| Crystal | Space group | System | lab value | Theory | Remark | net magnetic moment μ [μB/atom] |
|---|---|---|---|---|---|---|
| FeInF6 | R-3m | - | - | optB88-vdW | not the ground state | 0.27 |
| O | R-3m | at 1.5 GPa | - | LDA | - | 0.98 |
| GaGeMn | P4/nmm | +1.2% biaxial strain in the (001) plane | unstrained GaGeMn (P4/nmm): net moment 0.553 μB/atom (at 4.2 K, from the saturation magnetisation) | WC | - | 0.56 |
| GaLi2MnSe4 | P2/m | - | - | r²SCAN | - | 0.50 |
| Pd5SiV | P4/mmm | on the lattice of TiPd5Si | - | r2SCAN+D3(BJ)-ATM | - | 0.23 |
| CoF4Rb2 | I4/mmm | spins alternating (101) planes | - | r²SCAN | - | 0.00 |
| CoIr2Ni13 | P4/mmm | - | - | vdW-DF2 | - | 0.48 |
| NiPt | R-3m | spins ferromagnetic | NiPt (disordered, Fm-3m): saturation moment per atom 0.25 μB (disordered, vibrating sample magnetometer) | LDA | - | 0.42 |
| CoMg2N4P | I-42m | - | - | r²SCAN | - | 0.00 |
| ordered W0.5Mo0.5Co3 | P-6m2 | - | - | GGA-PBEsol | - | 0.19 |
| AlMnPt2 | Cmmm | +3% biaxial strain in the (010) plane | - | LDA (VWN) | not the ground state | 1.04 |
| bcc Fe | Im-3m | -0.8% uniaxial strain along [111] | unstrained Fe (Im-3m): saturation moment per atom 2.22 μB (magnetization) | WC | - | 2.06 |
| FePd7 | Fm-3m | +2.25% biaxial strain in the (110) plane | - | GGA-PBEsol | - | 0.65 |
| CdCsErTe3 | Cmcm | +1.5% uniaxial strain along [001] | - | GGA-PBEsol | - | 0.45 |
| GeMnTe4 | C2/m | - | - | MS0 | - | 0.44 |
| CoFe2Ni | P4/mmm | on the lattice of Fe2NiPt | - | GGA-PBEsol | - | 1.89 |